Formula & Symmetry & System & expt. & Method & Remark & Atomic volume [Å³/atom] \\
\hline
LaNaO$_{6}$Ti$_{2}$ & P4/mmm, no. 123 & - & - & vdW-DF-C09 & - & 11.6 \\
Hf2TiVN4 & P4mm & -2.4% uniaxial strain along [100] & - & PET-OMat-S (machine-learned potential) & - & 10.6 \\
anatase-type O$_{2}$Zr & - & - & O2Zr (P21/c): volume = 11.70 Å³/atom (diffraction) & DFT-PBEsol & - & 14.2 \\
CrHfN$_{2}$ & P$\bar{6}$m2, no. 187 & - & - & PET-OMat-S (machine-learned potential) & - & 9.9 \\
Ga$_{2}$LaO$_{6}$Y & R32, no. 155 & under 10 GPa & - & DFT-PBE & - & 11.2 \\
C$_{2}$SiTaTi$_{2}$ & P6$_{3}$mc, no. 186 & (0001) in-plane biaxial strain of +1.5% & - & MACE-MPA-0 (machine-learned potential) & - & 12.4 \\
AgCo & Pmma, no. 51 & - & - & MACE-MPA-0 (machine-learned potential) & - & 14.6 \\
cubic H$_{2}$Lu & - & (111) in-plane biaxial strain of +0.5% & unstrained H2Lu (Fm-3m): volume = 10.62 Å³/atom (diffraction) & CHGNet 0.3.0 (machine-learned potential) & - & 10.6 \\
Ba$_{2}$NbS$_{6}$Sc & Fm$\bar{3}$m, no. 225 & - & - & DFT-r2SCAN & - & 24.2 \\
Au$_{4}$Br$_{3}$N$_{3}$ & C2, no. 5 & - & - & PET-MAD-S 1.6 (machine-learned potential) & - & 20.4 \\
ordered Cd$_{0.2}$Hg$_{0.2}$Zn$_{0.6}$Te & Cm, no. 8 & uniaxial [001] strain of +2% & - & PBE+D4 & - & 31.1 \\
ordered Mg$_{0.5}$Zn$_{0.5}$O & R$\bar{3}$m, no. 166 & - & - & revPBE+D3(BJ) & - & 9.6 \\
Au$_{4}$Cu$_{3}$PdSn$_{4}$ & C2/m, no. 12 & uniaxial [001] strain of -2.4% & - & SevenNet-0 (machine-learned potential) & - & 19.0 \\
GaSbSrZr & Amm2, no. 38 & uniaxial [100] strain of -2% & - & DFT-PBE & - & 27.6 \\
Mn2AlP3 & P-6m2 & at 9 GPa & - & DFT-PBEsol & - & 12.6 \\
C$_{2}$PbZnZr$_{4}$ & P$\bar{6}$m2, no. 187 & - & - & DFT-PBE & - & 17.9 \\
ordered WS$_{1.5}$Se$_{0.5}$ & P3m1, no. 156 & (0001) in-plane biaxial strain of -1.2% & - & GFN1-xTB (tight binding) & - & 17.1 \\
HfSSe & P$\bar{3}$m1, no. 164 & (0001) in-plane biaxial strain of -3% & - & PBE+D3(BJ) & - & 21.8 \\
HfN$_{4}$TaZr$_{2}$ & P3m1, no. 156 & - & - & DFT-PBE & - & 11.6 \\
O$_{3}$RuSr & Cmcm, no. 63 & - & O3RuSr (Pnma): volume = 12.08 Å³/atom (diffraction) & DFT-PBEsol & - & 11.8 \\
TiPtSiGe & Pmc21 & +3% biaxial strain in the (001) plane & - & DFT-PBEsol & doubtful: it relaxed to a cell whose proportions differ from the given one's by over 8% & 15.9 \\
GeSi$_{2}$ & Cm, no. 8 & - & - & DFT (LDA) & - & 20.2 \\
Co$_{2}$Cu$_{3}$ & R$\bar{3}$m, no. 166 & (0001) in-plane biaxial strain of +1% & - & DFT-PBE & - & 11.7 \\
ordered Hf$_{0.25}$Zr$_{0.75}$N & P$\bar{3}$m1, no. 164 & under 8 GPa & - & DFT-PBEsol & - & 11.4 \\